Calculations on Mg3FeB8 (space group Cmmm) (+1.5% biaxial strain in the (001) plane, other dimensions held) with DFT-r2SCAN yield a net spin moment of 0.3 Bohr magnetons per atom.
Calculations on HfO8Si2Zr (space group I-4m2) (+2% uniaxial strain along [001]) with HSE06@PBE yield a computed energy band gap of 6.8 eV.
Calculations on Cl4CuRb2 (space group Cmce) (+2% biaxial strain in the (001) plane) with vdW-DF-cx yield a maximum spin magnetic moment on a single atom of 0.451 Bohr magnetons.
Calculations on KLaO6Zr2 (space group Fm-3m) with DFT-PBEsol (remark: doubtful) yield a me* of 2.12 m0.
Calculations on RuCoPtNi (space group Pmmm) with vdW-DF-cx yield a net spin moment of 0.6 Bohr magnetons per atom.
With DFT-PBE, we obtain for Ba2O6PbZr (space group P4/mmm) (-3% biaxial strain in the (001) plane) a lattice constant a of 4.165 Å, a c-axis lattice parameter of 8.713 Å, a density of 7.349 g cm⁻³, an average nearest-neighbor distance ⟨dNN⟩ of 2.262 Å, a shortest Zr–X distance (X in the first shell) of 2.083 Å and a longest Zr–X distance (X = first-shell neighbor) of 2.118 Å.
With r²SCAN+D3(BJ)-ATM, we obtain for rock salt CaSe (space group Fm-3m) (remark: without LO-TO splitting) a maximum zone-center phonon frequency (no LO-TO splitting) of 186 cm⁻¹. Experiment gives it a highest zone-centre phonon of 168 cm⁻¹ (single crystal, infrared reflection).
With DFT (LDA), we obtain for CSi5 (space group Cmc2_1) a volume of 17 Å^3/atom.
Calculations on CuNi (space group P-6m2) with DFT-r2SCAN yield a ΔHf of 0.1 eV atom⁻¹.
Calculations on AlCo6Nb (space group P4/mmm) with DFT (LDA) yield a net spin moment of 0.1 Bohr magnetons per atom.
With HSE06@PBE, we obtain for Cs2SeBr6 (space group Fm-3m) (+2.4% uniaxial strain along [111], other dimensions held) a computed energy band gap of 2.6 eV.
With MACE-MPA-0 (machine-learned potential), we obtain for antiperovskite CMn3Zn (space group Pm-3m) a ΔHf of -0.1 eV atom⁻¹.
Calculations on ZnSnSb2 (space group I-42d) (+1.6% uniaxial strain along [001]) with DFT-r2SCAN yield an E(ε) − E(0) of 1.299 meV/atom and a uniaxial stress (tension positive) of 0.834 GPa.
With DFT-PBEsol, we obtain for cubic O3SnTi a computed Eg (direct) of 1.039 eV.
Calculations on GeO8SiZn4 (space group I-4) with DFT-PBE (remark: doubtful: it includes the strain energy of another functional's geometry) yield a ΔHf of -1.8 eV atom⁻¹.
With DFT-PBEsol, we obtain for MgS (space group P6_3mc) (-1.5% biaxial strain in the (11-20) plane) a me* of 0.25 m0.